Simulation summary

compound  space group  case  method  result  measured
SrBaNI  R3m, rhombohedral  -  PBEsol  a-axis length 4.054 angstrom; cell length c 24.03 angstrom; ρ_calc 5.329 g cm⁻³; mean nearest-neighbour distance 2.881 angstrom  -
Sn2Au3Ni3  Pm, monoclinic  (001) in-plane biaxial strain of +1%  PBEsol  a-axis length 5.549 angstrom; unit cell dimension b 4.271 angstrom; cell length c 5.483 angstrom; ρ_calc 13.48 g cm⁻³; mean nearest-neighbour distance 2.612 angstrom; minimum distance from Sn to its nearest neighbors 2.554 angstrom  -
Cd2SrSb2  P-3m1, trigonal  -  PBE  a-axis length 4.794 angstrom; cell length c 7.895 angstrom; ρ_calc 5.876 g cm⁻³; mean nearest-neighbour distance 3.015 angstrom; minimum distance from Sb to its nearest neighbors 2.919 angstrom; largest Sb–ligand distance in the first coordination shell 3.399 angstrom  a = 4.709, c = 7.822 Å (diffraction)
NbZrHf2O8  Pmm2, orthorhombic  under uniaxial strain of +2.4% in the [001] direction  PBEsol  a-axis length 3.546 angstrom; unit cell dimension b 3.547 angstrom; cell length c 10.44 angstrom; ρ_calc 8.465 g cm⁻³; mean nearest-neighbour distance 2.047 angstrom; minimum distance from Zr to its nearest neighbors 2.060 angstrom  -
Ge3Si3N8  Cc  +1.5% biaxial strain in the (001) plane  PBE  a-axis length 8.201 angstrom; unit cell dimension b 14.14 angstrom; cell length c 5.775 angstrom; ρ_calc 4.108 g cm⁻³; mean nearest-neighbour distance 1.776 angstrom; minimum distance from Si to its nearest neighbors 1.737 angstrom  -
ordered Mg0.5Zn0.5O  P3m1, trigonal  (0001) in-plane biaxial strain of -1.5%  PBEsol  a-axis length 3.218 angstrom; cell length c 5.214 angstrom; ρ_calc 4.320 g cm⁻³; mean nearest-neighbour distance 1.962 angstrom; minimum distance from Mg to its nearest neighbors 1.952 angstrom; largest Mg–ligand distance in the first coordination shell 1.980 angstrom  -
c-Hf3N4  -  (111) in-plane biaxial strain of +1%  PBE  a-axis length 6.739 angstrom; ρ_calc 12.84 g cm⁻³; mean nearest-neighbour distance 2.196 angstrom; minimum distance from N to its nearest neighbors 2.193 angstrom; largest N–ligand distance in the first coordination shell 2.646 angstrom; strain perpendicular to the (111) plane -0.760 %  unstrained Hf3N4 (Th3P4 type, I-43d): a = 6.701 Å; unstrained Hf3N4 (cubic (c-Hf3N4), I-43d): density 13.06 g/cm³
InPt2YP  P4/nmm, tetragonal  at a pressure of 5 GPa  PBEsol  a-axis length 4.311 angstrom; cell length c 9.943 angstrom; ρ_calc 11.23 g cm⁻³; mean nearest-neighbour distance 2.602 angstrom; minimum distance from Pt to its nearest neighbors 2.338 angstrom; largest Pt–ligand distance in the first coordination shell 2.622 angstrom  -